Simulation summary

alpha-WC / HSE06 / elastic constant C33: 1067 GPa / elastic constant C44: 342 GPa / elastic constant C66: 264 GPa [experiment: C33 = 972 GPa (single crystal), C44 = 328 GPa (single crystal)]
covellite CuS / r²SCAN (remark: the same as without the splitting, since it is a metal in r²SCAN) / highest phonon at Γ with LO-TO splitting: 450 cm⁻¹
M'-TaYO4 / HSE06, corrected for spin-orbit coupling / computed band gap: 5.74 eV [experiment: optical gap = 5.1 eV (at an unstated temperature, from absorption and luminescence, on a powder)]
tetragonal LaOCl (space group P4/nmm) / vdW-DF-cx / computed least direct gap: 3.96 eV
Co2SiO4 (space group Pnma) / optB88-vdW / spin moment of Co: 2.44 μB [experiment: ordered moment = 3.9 μB (for Co, 4.2 K, Co1 (4a) site, neutron diffraction)]
berndtite (SnS2) (space group P-3m1), on the r2SCAN+rVV10 structure / G0W0 from r²SCAN, plus r²SCAN's shift by spin-orbit coupling / computed least direct gap: 2.99 eV [experiment: smallest direct gap = 2.88 eV (CdI2 type (C6), direct transition, optical absorption)]
AlB2-type YB2 (space group P6/mmm) / rVV10 / formation energy: -0.53 eV/atom
C14 HfAl2 (space group P63/mmc) / r²SCAN / volume: 17.1 Å³/atom
Ba4Ge3S9Cl2 (space group P63) / optB86b-vdW / lattice constant a: 9.773 Å / lattice constant c: 12.029 Å [experiment: a = 9.82, c = 12.054 Å (hexagonal)]
L12 Cu3Au (space group Pm-3m) / optB88-vdW / longitudinal speed of sound: 4.06 km/s / transverse speed of sound: 1.88 km/s / Debye temperature: 261 K [experiment: Debye temperature = 284 K]
type-I clathrate K4Si23 / B3LYP / volume: 20.8 Å³/atom [experiment: volume = 20.24 Å³/atom (diffraction)]
cubic BSb / AM05 / computed band gap: 0.71 eV
K2SiO3 (space group P21/c) / RPBE (remark: it relaxed far from the starting structure) / volume: 18.9 Å³/atom [experiment: volume = 16.80 Å³/atom (diffraction)]
rock-salt SrSe / optB86b-vdW / elastic constant C33: 107 GPa / elastic constant C44: 21.2 GPa / elastic constant C66: 21.2 GPa
In2Te3 (space group Imm2), on the r2SCAN+rVV10 structure / G0W0 from PBE / computed least direct gap: 0.94 eV [experiment: In2Te3 (F-43m): smallest direct gap = 1.14 eV (298 K)]
pyrite-type NiSe2 / revPBE / magnetic moment: 0.00 μB/atom